- Ba2SiO4 [P21/m]: r2SCAN meta-GGA incompressibility 39 GPa
- RhHoGe2 [Immm]: r2SCAN meta-GGA incompressibility 125 GPa
- ZrMoMn [Imma]: r2SCAN meta-GGA incompressibility 149 GPa
- Bi2CaF12 [P-1]: r2SCAN+rVV10 incompressibility 20 GPa
- PtSrBaGe [R3m]: r2SCAN+rVV10 incompressibility 23 GPa
- scandium(III) bromide [R-3]: r2SCAN+rVV10 incompressibility 16 GPa
- triclinic niobium trisulphide: r2SCAN+rVV10 incompressibility 47 GPa
- ZrAg2K2Se4 [C222]: r2SCAN+rVV10 incompressibility 27 GPa
- elemental silicon [P21/m]: r2SCAN meta-GGA incompressibility 92 GPa [measured: Si (Fd-3m): bulk modulus 97.7 GPa]
- V3O10As [P-4m2]: r2SCAN+rVV10 incompressibility 68 GPa
- ZnCuNiHf [F-43m]: r2SCAN meta-GGA incompressibility 156 GPa
- NiMg2O4 [Imma]: r2SCAN+U incompressibility 160 GPa
- IrFe5Ti6 [Immm]: r2SCAN meta-GGA incompressibility 91 GPa
- monoclinic indium orthotantalate: r2SCAN meta-GGA incompressibility 190 GPa [measured: bulk modulus 179 GPa (powder, X-ray diffraction under pressure)]
- L12 In3Tm: r2SCAN meta-GGA incompressibility 63 GPa
- Ta3MoP6O24 [R3]: r2SCAN+U incompressibility 63 GPa